## ZnCd$_3$At$_8$ in P$\bar{3}$m1, no. 164
HSE06+D3 results
calculated band gap: 2.17 eV

## Mg$_3$MoAs$_4$ in Pmn2$_1$, no. 31
GGA-PBEsol results
calculated band gap: 0.53 eV

## elpasolite Cs$_2$NaYF$_6$
HSE06@PBE results
calculated band gap: 9.36 eV

## Bi$_2$GeO$_5$ in Cmc2$_1$, no. 36, ε$_{biax}$ = +0.75% in the (100) plane
GGA-PBEsol results
calculated band gap: 2.24 eV
experiment: Bi2GeO5 (orthorhombic, Cmc21): optical gap = 3.35 eV (powder, nanostructure, from absorption edge near 370 nm, nanosheet microflowers, UV-vis diffuse reflectance)

## rhombohedral BaBiO$_3$ in R$\bar{3}$, no. 148
HSE06 results
calculated band gap: 1.01 eV

## HfScCoNi in Amm2, no. 38
HSE06 results
calculated band gap: 0.00 eV

## LaGa$_6$AlN$_8$ in P$\bar{4}$2m, no. 111
HISS+SOC results
calculated band gap: 2.89 eV

## Ti$_2$TaNbRu$_4$ in P4/mmm, no. 123
r²SCAN+D3(BJ) results
calculated band gap: 0.00 eV

## body-centered cubic Pb
GGA-PBEsol results
calculated band gap: 0.00 eV
experiment: Pb (Fm-3m): band gap = 0 eV (a metal, no gap)

## Pt$_2$Se$_3$Te in P3m1, no. 156
HISS results
calculated band gap: 0.00 eV

## wurtzite CdO
PBE0 results
calculated band gap: 1.76 eV
experiment: CdO (phase not stated): optical gap = 2.1 eV (table mostly from optical gaps)

## MnCo$_5$As in P4/mmm, no. 123
PBEsol+DMFT results
calculated band gap: 0.00 eV

## Sr$_2$Hg$_4$AlInSi$_2$ in C2, no. 5
vdW-DF-C09 results
calculated band gap: 0.00 eV

## MnCo$_2$Ge in Fm$\bar{3}$m, no. 225, pressure: 5 GPa
MS2 results
calculated band gap: 0.00 eV
experiment: MnCo2Ge (L21 Heusler, Fm-3m) at ambient pressure: band gap = 0 eV (metallic, no gap)

## Mg$_2$Hg$_2$Se$_3$Te in P3m1, no. 156
GW (G0W0 from HSE06) results
calculated band gap: 1.06 eV

## Nb$_3$VZn$_2$C$_2$ in P3m1, no. 156
MS-B86bl results
calculated band gap: 0.00 eV

## Ti$_2$Pd in Fmmm, no. 69
r²SCAN results
calculated band gap: 0.00 eV

## ScRhPt2 in P4/mmm, no. 123, +1% uniaxial deformation along [100]
HISS results
calculated band gap: 0.00 eV

## 3R-MoSSe in R3m, at 2 GPa
HSE06+D3(BJ) results
calculated band gap: 1.00 eV
experiment: MoSSe (P3m1): band gap = 1.96 eV (film, 1 layer, 13 K, scanning tunnelling spectroscopy)

## In$_4$Ga$_2$P$_5$As in P3m1, no. 156
r²SCAN results
calculated band gap: 0.52 eV

## wurtzite CdSe in P63mc, +0.75% uniaxial strain along [11-20]
HSE06 results
calculated band gap: 1.55 eV
experiment: unstrained CdSe (hexagonal, P63mc): band gap = 1.7 eV

## Ag2SbAlS4 in I-4
HSE06 results
calculated band gap: 1.84 eV

## MgCu$_2$S$_2$ in R$\bar{3}$m, no. 166
HSE12s results
calculated band gap: 2.19 eV

## CaMg$_2$Sb$_2$ in P$\bar{3}$m1, no. 164
M05 results
calculated band gap: 1.93 eV

## Bi2Cd2NaK in P4mm
GGA-PBEsol results
calculated band gap: 0.00 eV

## PbCd3TeSSe2 in Cm, no. 8
MS2 results
calculated band gap: 1.45 eV

## B19 MoIr, ε$_{biax}$ = +2% in the (001) plane
HSEsol+SOC results
calculated band gap: 0.00 eV
experiment: unstrained MoIr (Pmma): band gap = 0 eV (a metal, no gap)

## TaNbGe in Fmmm, +2% uniaxial strain along [001]
HSE06 results
calculated band gap: 0.00 eV

## Lu$_6$NbO$_{12}$ in R$\bar{3}$, no. 148
r²SCAN results
calculated band gap: 0.00 eV

## Li3PSe4 in P-43m, on the lattice of Li3PS4
HSE06 results
calculated band gap: 2.90 eV

## In$_2$Al$_2$AsP$_3$ in R3m, no. 160
HISS+SOC results
calculated band gap: 1.72 eV

## BaMg2SeS2 in Immm
HSE06 results
calculated band gap: 2.74 eV